First-principles data

barium nickelate (BaNiO3) in P63/mmc, hexagonal by r²SCAN => volume 12.5 Å3/atom; vs lab value: BaNiO3 (P63mc): volume 13.20 Å³/atom (diffraction)
AgCaInTl in P21/m, monoclinic by r²SCAN => volume 25.0 Å3/atom
Al3B20Hf7 in P-6m2, hexagonal by r²SCAN => volume 9.7 Å3/atom
AlAu4O2 in R-3m, rhombohedral by r²SCAN => volume 13.8 Å3/atom
Ac4IrNi3 in Pmm2, orthorhombic by r²SCAN => volume 25.6 Å3/atom
Ba6Pt5Te11 in C2/m by r²SCAN => volume 34.3 Å3/atom
BaSr2Sc6Zr6Sb6S3 in Pmmn by r²SCAN => volume 24.6 Å3/atom
Al3Ge2O14SbSr3 in P321, trigonal by r²SCAN => volume 13.1 Å3/atom
Ga2SeSi in Pna21, orthorhombic by HSE => volume 23.4 Å3/atom
K3Co12Ge2As34 in C2/m by r²SCAN => volume 16.8 Å3/atom
As3Cs20F8IrS16 in Amm2, orthorhombic by HSEsol => volume 35.2 Å3/atom
W4ReSi10 in Immm by r²SCAN => volume 13.3 Å3/atom
Pd3SnGe2 in Pnma by r²SCAN => volume 17.2 Å3/atom
Sc2Zr4GeSe12 in C2/m by r²SCAN => volume 26.2 Å3/atom
N24OTeW6Zn20 in P3, trigonal by r²SCAN => volume 12.6 Å3/atom
Ca2HfO10Ta2Tl2 in P21/c, monoclinic by r²SCAN => volume 14.5 Å3/atom
CaNiSi in P4/nmm by r²SCAN => volume 18.3 Å3/atom
BiCuO2PbSe in P4/nmm, tetragonal by r2SCAN+rVV10 => volume 18.0 Å3/atom
ThP2O7 in P212121 by r²SCAN => volume 17.4 Å3/atom
Li3Ni13O32Si2Zn14 in C2/m, monoclinic by r2SCAN+U => volume 9.3 Å3/atom
BiCr7GaN32Zn23 in Cm, monoclinic by r²SCAN => volume 11.5 Å3/atom
Hf5Ge3B in P63/mcm by r²SCAN => volume 17.2 Å3/atom
Li3NdOSeTe in P4/nmm, tetragonal by r2SCAN+rVV10 => volume 19.3 Å3/atom
Mg6IrV11O36 in Cm by r²SCAN => volume 11.2 Å3/atom